First-principles data

Crystal; Symmetry; System; Functional; Result; lab value
wolframite-type VFeO4; P2/c; -; r2SCAN+U; "site magnetic moment (max.) 3.91 μ_B; magnetisation μ0M 0.00 T; energy of the lowest non-ferromagnetic order relative to the ferromagnetic state -28 meV per magnetic atom"; VFeO4 (P-1): ordered moment = 4.51 μB (for Fe, the largest of three sites, along the ellipse's major axis, at 2 K, by neutron diffraction)
MoFe3Sr4O12; Cm; -; r2SCAN+U; "volumetric mass density 5.25 g/cc; decomposition energy (negative if stable) 59 meV atom⁻¹"; -
potarite (HgPd); -; -; DFT (r2SCAN); "modulus of rigidity (G) 37 GPa; elastic modulus (E) 100 GPa"; -
NiHoSb2; P4/nmm; compare: mixture; PBEsol against the same mixture; E(compound) − E(competing-phase mixture) in PBEsol 6 meV atom⁻¹; -
MoFeBaRaO6; F-43m; -; r2SCAN+U; cell volume per atom 13.8 A^3/atom; -
ZnNa2S2; P4_2/mcm; -; hybrid DFT (HSE06); calculated band gap 3.25 eV; -
Pt2BPS2; P2_1; -; hybrid DFT (HSE06); "calculated lowest direct bandgap 1.42 eV; volumetric mass density 9.53 g/cc; decomposition energy (negative if stable) 157 meV atom⁻¹"; -
AgKCs2Cl6; Fm-3m; -; DFT (r2SCAN); total magnetic moment per atom 0.00 μB per atom; -
tetragonal GaMnPt2; -; -; DFT (r2SCAN); E_f -0.70 eV per atom; -
Ti5Sb2S3; R-3m; -; DFT-PBE; "modulus of rigidity (G) 60 GPa; elastic modulus (E) 154 GPa"; -
ReCoOs; Ama2; -; DFT (r2SCAN); "modulus of rigidity (G) 182 GPa; elastic modulus (E) 464 GPa"; -
Be2MgP2; P-3m1; -; hybrid DFT (HSE06); calculated band gap 1.29 eV; -
CsPbO4C; Cm; -; r2SCAN+rVV10; E_f -1.55 eV per atom; -
Fe3Na2F8; R3m; -; DFT-PBE; E_f -2.18 eV per atom; -
Ni3O4H; C2/m; -; r2SCAN+U; E_f -1.07 eV per atom; -
Mn2GeRuO6; R3; transition: Curie; r2SCAN linear response; "Weiss temperature from linear-response exchange parameters -267 K; spin-wave bandwidth (linear response) 309 meV"; -
Pd3Rb2S4; Fddd; -; r2SCAN+rVV10; "modulus of rigidity (G) 13 GPa; elastic modulus (E) 34 GPa"; -
Al2LiNaTe4; I-4; -; HSEsol; "calculated lowest direct bandgap 3.15 eV; volumetric mass density 3.92 g/cc; decomposition energy (negative if stable) 21 meV atom⁻¹"; -
La2Cr3Au9; P-4m2; -; DFT-PBE; E_f -0.38 eV per atom; -
Ca4Mg4Co3H19; R3; -; DFT (r2SCAN); E_f -0.44 eV per atom; -
MgAl2H8; C2; -; hybrid DFT (HSE06); calculated band gap 3.46 eV; -
Pb2SiO4; P-42_1m; -; DFT-PBE; cell volume per atom 17.2 A^3/atom; Pb2SiO4 (C2): volume = 16.01 Å³/atom (diffraction)
Li2TiO3; P3112; -; DFT (r2SCAN); total magnetic moment per atom 0.00 μB per atom; -
VCrO3; R32; -; r2SCAN+U; calculated lowest direct bandgap 1.21 eV; -